Computed values

[PET-MAD-S 1.6 (machine-learned potential)] CdCs₂H₆Hg (Fm3̄m): energy of formation = 0.01 eV/atom
[LDA+U] CdCu₂O₄Sn (C2/m) (remark: doubtful: the gap is so narrow that the bands may be inverted): hole mass (harmonic mean over directions) = 2.237 m_e
[DFT-LDA] Al₈RbY (C2/m): lattice constant a = 11.98 Å, lattice constant b = 4.350 Å, lattice constant c = 8.549 Å, density = 3.124 g/cm³, mean distance to the nearest neighbour = 2.713 Å, β of the conventional cell = 111.3 °
[DFT (PBEsol)] cubic potassium hexabromostannate(IV), biaxially strained by +0.8% in the (001) plane (remark: doubtful): hole mass (harmonic mean over directions) = 1.030 m_e
[SevenNet-l3i5 (machine-learned potential)] O₄TaTi (Cmc2₁): lowest optical phonon at the zone centre (negative if imaginary) = -52.31 cm⁻¹
[SevenNet-0 (machine-learned potential)] trisodium trithioarsenite (R3c): energy of formation = -0.85 eV/atom
[CHGNet 0.3.0 (machine-learned potential)] Al₃N₂P (Cmc2₁): volume = 13.3 Å³/atom
[DFT (PBE)] NbO₄Sb (Cmmm) (remark: doubtful: it includes the strain energy of another functional's geometry): energy of formation = -1.88 eV/atom
[DFT (PBEsol)] As₄Mo₃Nb (Pm), biaxially strained by +1% in the (001) plane: longest distance from As to its first shell of neighbours = 3.026 Å, strain normal to the (001) plane = -0.976 %
[DFT (PBEsol)] Ba₂O₆TeZn (Fm3̄m): volume = 13.5 Å³/atom
[DFT (PBE)] LaMnCo (Imma), +3% biaxial strain in the (001) plane, other dimensions held: mean distance to the nearest neighbour = 2.742 Å, shortest distance from La to its first shell of neighbours = 2.921 Å, longest distance from La to its first shell of neighbours = 3.421 Å
[MACE-MPA-0 (machine-learned potential)] lanthanum scandium oxide (P3m1) (remark: without LO-TO splitting): top optical phonon = 560 cm-1
[WC] Y3TiO6 (P-62m): net moment = 0.08 μB/atom
[r2SCAN meta-GGA] Pd₃PtSi₄ (Pm), biaxially strained by +2.4% in the (010) plane: longest distance from Si to its first shell of neighbours = 2.805 Å, strain normal to the (010) plane = -3.293 %
[PBE+D3(BJ)] S₂Se₄Sn₂V (Cm), biaxially strained by +2.25% in the (001) plane: calculated band gap = 0.00 eV
[DFT (PBE)] Br₆PbRb₂Sn (P4/mmm): energy of formation = -1.29 eV/atom
[DFT-LDA] CoIr (R3̄m), uniaxial [112̄0] strain of -0.8% (remark: not the ground state): volume = 12.0 Å³/atom
[r2SCAN meta-GGA] Nb₄P₈Pt₃ (P4̄m2) (remark: doubtful: it includes the strain energy of another functional's geometry): energy of formation = -0.48 eV/atom
[DFT (PBEsol)] Ga₂InP₃ (I4̄m2): density = 4.416 g/cm³, mean distance to the nearest neighbour = 2.394 Å, lattice constant a = 3.940 Å, lattice constant c = 16.82 Å, mean distance from the P site to its 4 nearest neighbours = 2.419 Å
[HSE06@PBE] α-gallium(III) arsenate (P3₁21), biaxially strained by -2% in the (0001) plane: calculated smallest direct gap = 5.017 eV
[DFT (PBEsol)] TaNbCN (P3m1): density of states within about 0.2 eV of the Fermi level = 0.616 states/eV per atom, mean Fermi velocity = 3.739 10⁵ m/s, shear modulus (Hill average) = 35.68 GPa, Young's modulus (Hill average) = 101.7 GPa, elastic constant C11 = 264.1 GPa, elastic constant C12 = 172.0 GPa
[r²SCAN+rVV10] rocksalt titanium(III) nitride, biaxially strained by +0.75% in the (001) plane: lowest optical phonon at the zone centre (negative if imaginary) = 507.9 cm⁻¹
[SevenNet-l3i5+D3(BJ) (machine-learned potential)] MoS₂Se₂W (P3m1), biaxially strained by +2.4% in the (0001) plane: energy relative to the unstrained cell = 14.74 meV/atom, mean in-plane stress, positive in tension = 5.055 GPa
[DFT (PBEsol)] GeMg₄Si (P4/mmm): elastic constant C44 = 43.43 GPa, Poisson's ratio (Hill average) = 0.186, longitudinal speed of sound in a polycrystal = 6.627 km/s, transverse speed of sound in a polycrystal = 4.117 km/s, elastic Debye temperature = 487.8 K
[LDA (VWN)] elemental manganese (Im3̄m): density of states within about 0.2 eV of the Fermi level = 2.077 states/eV per atom, mean Fermi velocity = 3.071 10⁵ m/s, spin polarisation near the Fermi level = 21.69 %, largest spin moment on one atom = 0.400 μB; vs measured: Mn (I-43m): ordered moment 0.2 μB (for Mn)
[DFT-LDA] AlGa₂InO₆ (R3), biaxially strained by -4.5% in the (0001) plane: hole mass (harmonic mean over directions) = 1.656 m_e
[DFT (PBEsol)] SnSe2 (P63/mmc) (remark: doubtful: it includes the strain energy of another functional's geometry): energy relative to the octahedral (1T) structure = 192.0 meV/atom
[DFT (PBE)] zinc-blende AlAs (F-43m), -3% biaxial strain in the (001) plane: volume = 22.8 Å³/atom; vs measured: unstrained AlAs (F-43m): volume 22.67 Å³/atom (diffraction)
[LAK] Li₂MgSn (Fm3̄m) (remark: doubtful: it includes the strain energy of another functional's geometry): energy of formation = -0.28 eV/atom
[DFT (PBE)] AsLaO₆Ti (P312), at the lattice parameters of LaTiSbO₆ (remark: without LO-TO splitting): top optical phonon = 625 cm-1
[RPBE] MgO₂Pb, 2D sheet, in-plane εxx = εyy = -3%: energy relative to the unstrained cell = 21.06 meV/atom, mean in-plane stress, positive in tension = -2.881 N/m
[SevenNet-l3i5 (machine-learned potential)] SnGe2Si3N8 (C2): elastic Debye temperature = 658.1 K